Calculated properties

MoW (P4/nmm, tetragonal), superlattice period 2 + 2 by r²SCAN => volume 16 Å³/atom
LaYCd6 (P4/nmm, tetragonal), superlattice period 2 + 2 by PET-OMAD-S (machine-learned potential) => volume 23 Å³/atom
TaTi (P4/nmm, tetragonal), superlattice period 4 + 4 by EAM (force field) => volume 18 Å³/atom
CaC2-type barium peroxide by MACE-MPA-0 (machine-learned potential) => volume 17 Å³/atom; vs measured: volume 16.33 Å³/atom (diffraction)
Na2RhSbSe4 (P2_1/m, monoclinic), superlattice period 2 + 2 by r²SCAN => volume 23 Å³/atom
Ta2Te2Se3S3 (Pm, monoclinic), superlattice period 1 + 1 by HSE => volume 24 Å³/atom
CoAgPtNiAl4 (Pmmm, orthorhombic), superlattice period 1 + 1 by rVV10 => volume 14 Å³/atom
ZnHfO3 (R3c, rhombohedral) by SevenNet-0+D3(BJ) (machine-learned potential) => volume 12 Å³/atom
Ta2NiRh (P2/m, monoclinic), superlattice period 2 + 2 by GGA-PBEsol => volume 15 Å³/atom
Pd3Cu2 (R-3m, rhombohedral) by r2SCAN+D3(BJ)-ATM => volume 14 Å³/atom
alpha-NbPd3 by r2SCAN+D3(BJ) => volume 15 Å³/atom; vs measured: volume 15.01 Å³/atom (diffraction)
SrLiBiTe3 (P2_1/m, monoclinic) by r²SCAN => volume 33 Å³/atom
magnesia (MgO) by rigid-ion Morse (force field) => volume 10 Å³/atom; vs measured: volume 9.34 Å³/atom (300 K, diffraction)
Mg2Ag2AsP (P4mm), 3 + 3 superlattice by PET-OMAD-S (machine-learned potential) => volume 18 Å³/atom
Cu4Sn2BiSb (P-6m2), 2 + 2 superlattice by r²SCAN => volume 20 Å³/atom
MgYCuP2 (P3m1, trigonal) by PET-OMAD-S (machine-learned potential) => volume 18 Å³/atom
AlGaTe2 (P4/mmm, tetragonal), superlattice period 1 + 1 by GGA-PBEsol => volume 24 Å³/atom
WRu3Al2 (Cmmm, orthorhombic) by PET-MAD-S 1.6 (machine-learned potential) => volume 14 Å³/atom
anti-CdI2-type dititanium oxide (P-3m1, trigonal) by GGA-PBEsol => volume 12 Å³/atom
AgAlO2 (P63/mmc) by r²SCAN => volume 11 Å³/atom; vs measured: volume 11.09 Å³/atom (diffraction)
GeSnC (I41md) by GGA-PBEsol => volume 18 Å³/atom
AgInSeS (R3m, rhombohedral), superlattice period 1 + 1 by PET-OMat-S (machine-learned potential) => volume 22 Å³/atom
HgRu2P (Cmcm) by GGA-PBEsol => volume 15 Å³/atom
Ta3Ni2 (I4/mmm) by EAM (force field) => volume 15 Å³/atom
RbKCdO2 (I4mm, tetragonal) by GGA-PBEsol => volume 23 Å³/atom
Ba2ScBiN6 (P4/mmm, tetragonal), superlattice period 1 + 1 by HISS (remark: doubtful: the cells may be in different spin or electronic states, so their differences needn't come from the stated change) => volume 16 Å³/atom
stannite copper cadmium germanium sulfide by PET-OMAD-S (machine-learned potential) => volume 19 Å³/atom; vs measured: Cu2CdGeS4 (Pmn21): volume 19.85 Å³/atom (diffraction)
cobalt distannide (CoSn2) (I4/mcm, tetragonal) by GGA-PBEsol => volume 18 Å³/atom; vs measured: volume 18.42 Å³/atom (diffraction)
W2IrRh (Pmma, orthorhombic), superlattice period 1 + 1 by r²SCAN => volume 15 Å³/atom
ZrTi2NiSi4 (Pm, monoclinic) by GGA-PBEsol => volume 15 Å³/atom
molybdenum disulphide (MoS2) (R-3m, rhombohedral) by r2SCAN+D3(BJ) => volume 18 Å³/atom; vs measured: MoS2 (R3m): volume 17.68 Å³/atom (diffraction)
TiCl2Br2 (P2/c, monoclinic) by r2SCAN+D3(BJ) => volume 27 Å³/atom